With r2SCAN+rVV10, we obtain for NiAs-type CrSe (remark: not the ground state) a density of states within about 0.2 eV of the Fermi level of 0.355 states/eV per atom, a mean Fermi velocity of 3.430 10⁵ m/s, a spin polarisation near the Fermi level of 97.36 % and a largest spin moment on one atom of 3.843 μB. Experiment gives it an ordered moment of 2.9 μB (powder, for Cr, in the basal plane, neutron diffraction).
With mTASK, we obtain for delafossite AgAlO2 in R-3m (-2.25% uniaxial strain along [1-100]) a calculated smallest direct gap of 3.876 eV.
Calculations on BeS in P4/nmm with r2SCANh yield a calculated smallest direct gap of 4.341 eV.
With r2SCAN+SOC, we obtain for TiP-type MoC a calculated band gap of 0.00 eV. In the lab, MoC (phase not stated) shows a band gap of 0 eV (a metal, no gap).